Cd1 I3 Na1 (#148)
functional: GGA-PBEsol
bulk modulus: 19 GPa

Al3 Re1 Sc2 Ti2 (#119)
functional: PET-OMat-S (machine-learned potential)
remark: without LO-TO splitting
highest zone-center phonon: 350 cm-1

Mn1 O8 V3 (#8)
functional: GGA-PBEsol
calculated band gap: 0.00 eV

ordered Mo0.5W0.5S1.75Te0.25 (#156), [11-20] axis strained uniaxially by +0.8%
functional: rev-vdW-DF2
hole mass (harmonic mean over directions): 1.173 m_e
energy relative to the unstrained cell: 0.733 meV/atom
uniaxial stress, positive in tension: 1.587 GPa

beta-magnesium pyrophosphate (#12)
functional: SevenNet-0+D3(BJ) (machine-learned potential)
volume: 10.7 Å³/atom
expt.: volume = 10.69 Å³/atom (diffraction)

Mg3 Pb1 Se2 Te2 (#42)
functional: GGA-PBEsol
hole mass (harmonic mean over directions): 0.783 m_e

Ni6 Pd1 Pt2 Ru3 (#25)
functional: HSE06
density of states within about 0.4 eV of the Fermi level: 0.979 states/eV per atom

C10H8N2S2 (#14), at 4 gigapascals
functional: GW (G0W0@r2SCAN)
calculated smallest direct gap: 4.233 eV

Ge2S2SeTe (Pm), +1.5% biaxial strain in the (100) plane, other dimensions held
functional: HSE06+D3(BJ)
density of states within about 0.2 eV of the Fermi level: 0.201 states/eV per atom

ordered Hf0.25Zr0.75Sb0.5As0.5 (#156)
functional: HSE06
lowest optical phonon at the zone centre (negative if imaginary): 84.49 cm⁻¹

Co1 Pd2 Zn1 (#99)
functional: mBEEF
volume: 13.5 Å³/atom

ordered Ba0.5Sr0.5TaO3 (#123)
functional: r2SCAN+rVV10
remark: doubtful: it includes the strain energy of another functional's geometry
formation energy: -3.23 eV/atom

Co5 Ni2 Pt1 (#139)
functional: HSEsol
magnetic moment: 1.46 μB/atom

Ag2 F4 O2 Ru1 (#12), (010) in-plane biaxial strain of -3%, no out-of-plane cell relaxation
functional: HSE06
calculated smallest direct gap: 2.042 eV

Ca1 H6 Mg1 Sr1 (#156)
functional: r²SCAN
hole mass (harmonic mean over directions): 0.490 m_e
shear modulus (Hill average): 39.34 GPa
Young's modulus (Hill average): 93.39 GPa
elastic constant C11: 102.1 GPa
elastic constant C12: 17.57 GPa

hafnium oxide (#60), [001] axis strained uniaxially by -0.75%
functional: HSE06
lattice constant a: 4.895 Å
lattice constant b: 5.714 Å
lattice constant c: 5.167 Å
density: 9.675 g/cm³
mean distance to the nearest neighbour: 2.029 Å
shortest distance from Hf to its first shell of neighbours: 2.029 Å
expt.: unstrained HfO2 (phase not stated): density = 10 g/cm³

LaMnSbO6 (P312), -1% biaxial strain in the (0001) plane
functional: GGA-PBEsol
calculated band gap: 1.51 eV

Co3 Fe4 Pt1 (#139)
functional: BEEF-vdW
density of states within about 0.2 eV of the Fermi level: 0.800 states/eV per atom
spin polarisation near the Fermi level: -67.64 %
largest spin moment on one atom: 2.744 μB

Tl4MnSnF12 (R-3m), at 4 GPa
functional: GGA-PBEsol
largest spin moment on one atom: 2.640 μB

Pu4SeS3 (Pm-3m), +2.4% biaxial strain in the (001) plane
functional: PBEsol+SOC
density of states within about 0.2 eV of the Fermi level: 3.071 states/eV per atom
largest spin moment on one atom: 4.846 μB
largest orbital moment on one atom, in size: 2.278 μB

Pd1 Pt1 Si2 (#225)
functional: PBEsol+DMFT
largest lasting moment of a d shell in the paramagnet: 0.011 μB
largest instantaneous moment of a d shell: 0.736 μB
mass enhancement of the quasiparticles: 1.004

B8 Cr1 Mn1 (#10)
functional: GGA-PBEsol
magnetic moment: 0.06 μB/atom

ordered GaSe0.75S0.25 (#186), [1-100] axis strained uniaxially by +2.4%
functional: EV93
hole mass (harmonic mean over directions): 0.398 m_e

Fe4 Ga3 Zn1 (#166), -2.4% strain along [1-100], no Poisson relaxation
functional: PET-OMat-S (machine-learned potential)
energy relative to the unstrained cell: 5.891 meV/atom
uniaxial stress, positive in tension: -7.242 GPa